Measurements on Cu2SiS3 (Cc) find a band gap of 2.56 eV (powder).
Q: What does HSE give for monoclinic Cu2SiS3 (Cc)?
A: The calculated band gap is 2.60 eV.